Computed values

Crystal; Space group; Case; Functional; Remark; Result; experiment
tetragonal Al3CoNi2; #123; +2% biaxial strain parallel to (001), zero out-of-plane strain; WC; -; "mean density of states in a window of roughly ±0.4 eV centred on EF 0.494 states/eV per atom; spin polarization ratio near the Fermi energy 5.88 %; max. atomic spin moment ms 0.428 μB"; -
rhombohedral MgS2Sr; #166; -; PW91; -; E_f -1.78 eV/atom; -
monoclinic Cd5S3Se2; #8; -; PBEsol; -; "theoretical density 5.212 g/cm3; mean distance to the closest neighbouring atom 2.543 Å; cell length a 13.90 Å; b 4.190 Å; lattice parameter c 10.26 Å; conventional unit-cell parameter β 119.6 °"; -
trigonal Ba5CoCr4O14; #164; -; PBE+U; -; max. atomic spin moment ms 2.850 μB; -
tetragonal S4SnZr; #115; -; PBEsol; doubtful; mean density of states in a window of roughly ±0.2 eV centred on EF 0.111 states/eV per atom; -
MoSSe; -; ultrathin sheet; PBEsol; without LO-TO splitting; highest Γ-point phonon frequency 442 cm^-1; -
orthorhombic O8Ti2VW; #47; -; PBEsol; -; "theoretical density 6.096 g/cm3; mean distance to the closest neighbouring atom 1.941 Å; cell length a 2.874 Å; b 6.555 Å; lattice parameter c 6.630 Å; ⟨dNN⟩ (V site, 6-fold coordination) 1.929 Å"; -
monoclinic Ge3O8Si; #10; -; HSE03; -; theoretical VBM–CBM gap 3.48 eV; -
hexagonal InS; #187; -; PET-OMat-S+D3(BJ) (machine-learned potential); -; incompressibility 29 GPa; -
orthorhombic AuInO; #67; -; PBEsol; -; mean density of states in a window of roughly ±0.4 eV centred on EF 0.151 states/eV per atom; -
tetragonal O2Sr; #139; lattice fixed to that of SrN2; LDA; -; theoretical VBM–CBM gap 2.38 eV; -
YTaO4; Cmmm; -; LDA; doubtful: it includes the strain energy of another functional's geometry; E_f -3.51 eV/atom; YTaO4 (M' monoclinic, P2/c): formation enthalpy -2067 kJ/mol (powder, 298 K, oxide melt solution calorimetry with literature oxide enthalpies)